Calculated properties

Cr2RuB2 in No. 63 was studied in DFT (PBE), where its largest on-site spin moment equals 0.810 Bohr magnetons.
Within rev-vdW-DF2, FeCl2 in No. 12 (+1.5% uniaxial deformation along [010], cell otherwise fixed) (remark: not the ground state) is found to have a largest on-site spin moment of 3.449 Bohr magnetons. In experiments on unstrained FeCl2 (hexagonal, R-3m), the ordered moment is 4.4 μB (for Fe, neutron diffraction).
FeCoHfSi2 in No. 57 was studied in DFT (PBE), where its largest on-site spin moment equals 0.000 Bohr magnetons.
CoNiO2 in No. 10 was studied in DFT (PBE), where its largest on-site spin moment equals 2.404 Bohr magnetons.
Within DFT (PBEsol), CeAg2Ge2 in No. 139 is found to have a largest on-site spin moment of 0.659 Bohr magnetons. Experimentally, it has an ordered moment of 1.5 μB (for Ce).
Within AM05, cubic CuRh2O4 (+1.5% uniaxial deformation along [110], cell otherwise fixed) is found to have a largest on-site spin moment of 0.152 Bohr magnetons. Experimentally, unstrained CuRh2O4 (tetragonally distorted spinel, I41/amd) has an ordered moment of 0.56 μB (powder, for Cu, 4 K, neutron scattering).
LiCr3O8 in Pnnm (+1% uniaxial strain along [001]) was studied in DFT (r2SCAN) (remark: not the ground state), where its largest on-site spin moment equals 2.304 Bohr magnetons, its strain energy equals 0.652 meV/atom and its σ_uniaxial (tensile > 0) equals 1.811 GPa.
Within LDA+U, Ba3VMnO8 in No. 160 (lattice fixed to that of Sr3VMnO8) is found to have a largest on-site spin moment of 1.759 Bohr magnetons.
LaMnGe3 in No. 194 was studied in DFT (PBE), where its largest on-site spin moment equals 2.310 Bohr magnetons.
Within PBE+U, Ba4Ni3F14 in No. 189 is found to have a largest on-site spin moment of 1.840 Bohr magnetons.
Within DFT (PBE), RbVBr3 in No. 194 is found to have a largest on-site spin moment of 2.616 Bohr magnetons. Experiment gives it an ordered moment of 1.5 μB (hexagonal, for V, extrapolated to 0 K).
Within DFT (PBE), Ni4SiAs8 in No. 88 is found to have a largest on-site spin moment of 0.000 Bohr magnetons.
AgFeC2O6 in No. 148 (uniaxial strain ε = -2% along [0001]) was studied in revPBE (remark: not the ground state), where its largest on-site spin moment equals 4.046 Bohr magnetons.
LiEuB3S6 in No. 9 was studied in PBE+U, where its largest on-site spin moment equals 6.740 Bohr magnetons.
Sb2Sr2MgFe2O8 in No. 139 was studied in r2SCAN+rVV10, where its largest on-site spin moment equals 2.800 Bohr magnetons.
Ta3CoNi2C in No. 227 was studied in DFT (PBE), where its largest on-site spin moment equals 0.000 Bohr magnetons.
Mn2OSe in P-4m2 (+2% biaxial strain in the (001) plane, other dimensions held) was studied in rVV10+U, where its largest on-site spin moment equals 4.358 Bohr magnetons.
LaCeBr6 in P-6 was studied in hybrid DFT (HSE06), where its largest on-site spin moment equals 0.983 Bohr magnetons.
SrCo2Nb2O9 in Cmc21 was studied in DFT (r2SCAN), where its largest on-site spin moment equals 2.790 Bohr magnetons.
Within DFT (PBE), MnFeCr4S8 in F-43m (remark: not the ground state) is found to have a largest on-site spin moment of 4.187 Bohr magnetons.
NaCoF4 in No. 65 ((001)-plane biaxial strain: -1.5%) was studied in HSEsol, where its largest on-site spin moment equals 3.287 Bohr magnetons.
Within hybrid DFT (HSE06), MnI2 in No. 12 is found to have a largest on-site spin moment of 4.511 Bohr magnetons. As measured, MnI2 (hexagonal, P-3m1) has an ordered moment of 4.6 μB (for Mn, neutron diffraction).
Within DFT (PBEsol), VO2 in No. 87 (at 10 GPa) is found to have a largest on-site spin moment of 0.993 Bohr magnetons.
CuCrO2 in No. 12 was studied in hybrid DFT (HSE06), where its largest on-site spin moment equals 2.475 Bohr magnetons. In experiments on CuCrO2 (R-3m), the ordered moment is 2.8 μB (single crystal, for Cr, 5 K, neutron diffraction).